DFT results

With DFT-r2SCAN, we obtain for AlKO2 (P63/mmc, No. 194) a unit-cell edge length a of 2.933 Å, a lattice parameter c of 11.96 Å, a D_calc of 3.655 g/cm3, an avg. NN distance r_NN of 2.125 Å and an average distance between K and its 12 nearest neighbours of 2.780 Å.
Calculations on a 2D sheet of InSb2Te4 with r2SCAN+D3(BJ) yield a unit-cell edge length a of 4.289 Å, an avg. NN distance r_NN of 3.026 Å and a vertical height h between the lowest and highest atoms of 10.99 Å.
With DFT-r2SCAN, we obtain for Rh3RuZr4 (Amm2, No. 38) a unit-cell edge length a of 4.436 Å, a b of 3.284 Å, a lattice parameter c of 19.66 Å, a D_calc of 8.983 g/cm3, an avg. NN distance r_NN of 2.713 Å and an average distance between Zr and its 5 nearest neighbours of 2.758 Å.
Calculations on ordered Sc0.5In0.25Al0.25N (Pm, No. 6) with DFT-r2SCAN yield a unit-cell edge length a of 5.244 Å, a b of 3.435 Å, a lattice parameter c of 6.015 Å, a D_calc of 4.409 g/cm3, an avg. NN distance r_NN of 2.002 Å and a β (conventional cell) of 90.15 deg.
With DFT-PBEsol, we obtain for NdHg (Pm-3m) a unit-cell edge length a of 3.777 Å, a D_calc of 10.63 g/cm3, an avg. NN distance r_NN of 3.271 Å and an average distance between Hg and its 8 nearest neighbours of 3.271 Å. Experimentally, it has a = 3.78 Å (CsCl type, 298 K).
Calculations on PtTe (P63/mmc, No. 194) with DFT-r2SCAN yield a unit-cell edge length a of 4.239 Å, a lattice parameter c of 5.630 Å, a D_calc of 12.23 g/cm3, an avg. NN distance r_NN of 2.819 Å and an average distance between Pt and its 8 nearest neighbours of 2.821 Å. As measured, it has a = 4.111, c = 5.446 Å (diffraction).
Calculations on TiTaNbCo (F-43m) with DFT-r2SCAN yield a unit-cell edge length a of 6.252 Å, a D_calc of 10.34 g/cm3, an avg. NN distance r_NN of 2.707 Å and an average distance between Nb and its 8 nearest neighbours of 2.707 Å.
Calculations on Ir4Rh (I4/m) with DFT-r2SCAN yield a unit-cell edge length a of 6.076 Å, a lattice parameter c of 3.840 Å, a D_calc of 20.42 g/cm3, an avg. NN distance r_NN of 2.713 Å and an average distance between Ir and its 12 nearest neighbours of 2.717 Å.